Computed values

[PBE] 6H-ZnS [P63mc], -4.5% uniaxial strain along [0001] (remark: without LO-TO splitting): highest optical phonon frequency at Γ = 342 cm-1; vs experimental value: unstrained ZnS (F-43m): highest zone-centre phonon 278 cm⁻¹ (at 16 K, by Raman scattering)
[SevenNet-l3i5 (machine-learned potential)] lead zinc selenide PbZnSe2 [R-3m, no. 166] (remark: without LO-TO splitting): highest optical phonon frequency at Γ = 148 cm-1